Simulation summary

Crystal & Symmetry & Case & Functional & Result & experimental value \\
\hline
HgZn7Se8 & P3m1 & - & RS-DDH & calculated minimum direct energy gap 1.385 eV & - \\
AgYSSe & #35 & - & DD-r2SCANH & calculated minimum direct energy gap 2.119 eV & - \\
ilmenite-type LiAsO$_{3}$ & - & - & DD-RSH-CAM & calculated minimum direct energy gap 7.896 eV & - \\
Mg$_{3}$Hg$_{4}$Se$_{2}$Te$_{5}$ & #160 & - & hybrid DFT (HSE06) & calculated minimum direct energy gap 0.303 eV; harmonic mean of the directional hole effective masses 0.161 mₑ & - \\
In4AsSb3 & Pmm2 & - & hybrid DFT (HSE06) & calculated minimum direct energy gap 0.205 eV & - \\
Al5AsSb4 & R3m & -2.4% biaxial strain in the (0001) plane & DFT (r2SCAN) & calculated minimum direct energy gap 0.920 eV & - \\
GeSi10C & P3m1 & -3% biaxial strain in the (0001) plane, other dimensions held & HSE12s & calculated minimum direct energy gap 0.150 eV; E$_{strain}$ 28.00 meV per atom; mean in-plane stress (negative in compression) -8.556 GPa & - \\
Zn$_{2}$GeSiP$_{4}$ & #82 & lattice parameters set to Zn$_{2}$GeSiAs$_{4}$ values & hybrid DFT (HSE06) & calculated minimum direct energy gap 1.943 eV & - \\
C$_{2}$ClNO & #2 & - & HSE06+D3(BJ) & calculated minimum direct energy gap 5.180 eV & - \\
SrZnO$_{2}$ (strontium zinc oxide) & #62 & 8 GPa & hybrid DFT (HSE06) & calculated minimum direct energy gap 4.067 eV & SrZnO2 (Pnma): band gap = 3.95 eV (nanostructure, optical absorption edge) \\
Co$_{2}$SbAsSe$_{2}$ & #4 & lattice parameters set to Co$_{2}$SbAsS$_{2}$ values & PBEsol+U & calculated minimum direct energy gap 0.638 eV & - \\
BaPO$_{3}$ & #160 & - & RS-DDH & calculated minimum direct energy gap 3.829 eV & - \\